Calculated properties

HfSiC2 (P3m1) / r2SCAN / calculated lowest direct bandgap: 1.189 eV
PNO2F6 (C2/m), at 2 GPa / PBEsol+D3(BJ) / calculated lowest direct bandgap: 3.555 eV
La3O4At (P4/mmm) / HSE06 / calculated lowest direct bandgap: 4.036 eV / median of the energy distribution of optical transitions: 8.625 eV
SnSiO4 (P312), -3% biaxial strain in the (0001) plane / PBEsol / calculated lowest direct bandgap: 1.932 eV
Mg2Pb3GeSn2S8 (C2/m) / r2SCAN / calculated lowest direct bandgap: 0.212 eV
Ba2CuInO3S (P4/nmm) / TPSS (remark: doubtful: the cell isn't fully relaxed) / calculated lowest direct bandgap: 0.617 eV
OsIn3 (P42/mnm) / PBEsol / calculated lowest direct bandgap: 0.665 eV
C6H18Si2Se (C2/c) / rVV10 / calculated lowest direct bandgap: 4.060 eV
In2Al2Ga2Te5Se (Cm) / HSE06+D3 / calculated lowest direct bandgap: 1.762 eV
InGaZnO4 (R3m), +1.5% shear strain between [11-20] and [1-100] / vdW-DF-C09 / calculated lowest direct bandgap: 1.266 eV; vs observed: unstrained InGaZnO4 (R-3m): band gap 3.27 eV (powder, optical gap)
PbGe3SSe3 (Cm), -2.25% uniaxial strain along [010] / r2SCAN+rVV10 / calculated lowest direct bandgap: 0.540 eV
Zn4S3Te (Pm) / HSE06 / calculated lowest direct bandgap: 1.910 eV
Ge3Cl8 (F-43c) / M05 / calculated lowest direct bandgap: 5.420 eV
ZnGeO3 (Amm2) / r2SCAN / calculated lowest direct bandgap: 1.908 eV
Bi2SbS2 (C2/m), +3% biaxial strain in the (001) plane / HSE06 / calculated lowest direct bandgap: 0.894 eV / strain energy: 6.731 meV per atom / average in-plane stress (σ_xx + σ_yy)/2 (tensile > 0): 1.334 GPa
SnS2 (Fd-3m), at 1 GPa / HSE06 / calculated lowest direct bandgap: 2.271 eV / orientationally averaged effective hole mass (harmonic average): 0.786 m_e; vs observed: SnS2 (CdI2 type (C6), P-3m1) at ambient pressure: smallest direct gap 2.88 eV (direct transition, optical absorption)
SbO2IF8 (P21/c), at 2 GPa / HSE06+D3(BJ) / calculated lowest direct bandgap: 4.972 eV
stannite-type Cu2ZnGeSe4 / TPSSh / calculated lowest direct bandgap: 0.526 eV; vs observed: Cu2ZnGeSe4 (I-4): band gap 1.38 eV (powder, diffuse reflectance)
C6H8N10O10 (P-1), -1.6% biaxial strain in the (010) plane / B3PW91 / calculated lowest direct bandgap: 3.914 eV
Ga5H9 (I4mm), at 2 GPa / r2SCAN+D4 / calculated lowest direct bandgap: 2.329 eV
epsilon-InSe, +1.2% uniaxial strain along [11-20] / evGW0@r2SCAN / calculated lowest direct bandgap: 1.358 eV; vs observed: unstrained InSe (P-6m2): band gap 1.31 eV (4 K, near-band-edge photoluminescence peak)
Hf3ZrS5Se3 (P3m1) / GW (G0W0 from r2SCAN) / calculated lowest direct bandgap: 1.961 eV
Ca2GeS4 (P2_1/m), +1.2% uniaxial strain along [001] / vdW-DF-cx / calculated lowest direct bandgap: 2.194 eV
SnHg3Se4 (I-42m) / HSE06 / calculated lowest direct bandgap: 1.622 eV